First-principles data

AlB2-type HfB2 in P6/mmm, +1% uniaxial strain along [0001] by TPSS -> volume 9.9 Å³ per atom [observed: unstrained HfB2 (P6/mmm): volume = 9.90 Å³/atom (diffraction)]
cubic NbV₄Rh in F4̄3m by DFT-PBEsol -> volume 13.9 Å³ per atom
rhombohedral CdZn₅S₆ in R3, +3% uniaxial strain along [11-20] by DFT-PBEsol -> volume 20.3 Å³ per atom
orthorhombic MoCu in Pmma by TM -> volume 13.5 Å³ per atom
trigonal Ge₂TeSe₆ in P3̄1m by rev-vdW-DF2 -> volume 24.9 Å³ per atom
triclinic Ti₂TaMoC₃ in P1̄, P-1 order with 60% unlike pairs by PET-MAD-S 1.6 (machine-learned potential) -> volume 11.8 Å³ per atom
antifluorite Rb2O in Fm-3m, at 0.5 GPa by SCAN -> volume 25.0 Å³ per atom [observed: Rb2O (Fm-3m) at ambient pressure: volume = 25.52 Å³/atom (diffraction)]
tetragonal AgCuHgSnTe₄ in I4̄, -3% uniaxial strain along [100] by DFT-PBEsol -> volume 31.0 Å³ per atom
monoclinic C₄H₁₀Se in P2₁, at 4 GPa by r2SCAN+D3(BJ) -> volume 7.5 Å³ per atom
tetragonal La₄Ni₆Au₂SiGe₇ in I4̄2m by DFT-PBEsol -> volume 17.3 Å³ per atom
monoclinic C₁₈H₁₀Cl₂N₂O₄ in P2₁/c, at 6 GPa by rVV10 -> volume 8.5 Å³ per atom [observed: C18H10Cl2N2O4 (P21/c) at ambient pressure: volume = 10.73 Å³/atom (305 K, diffraction)]
rhombohedral Ag₆AsPS₆ in R3 by rSCAN -> volume 21.4 Å³ per atom
PbLa2ZrO6 in R32 by DFT (r2SCAN) -> volume 17.5 Å³ per atom
hexagonal RbPbAs in P6₃mc by DFT-PBEsol -> volume 34.6 Å³ per atom
tetragonal YbNbO₄ (ytterbium orthoniobate) in I4₁/amd by hybrid DFT (HSE06) -> volume 13.9 Å³ per atom
hexagonal NbRh₃ in P6₃/mmc by DFT (r2SCAN) -> volume 14.5 Å³ per atom [observed: NbRh3 (Pm-3m): volume = 14.34 Å³/atom (diffraction)]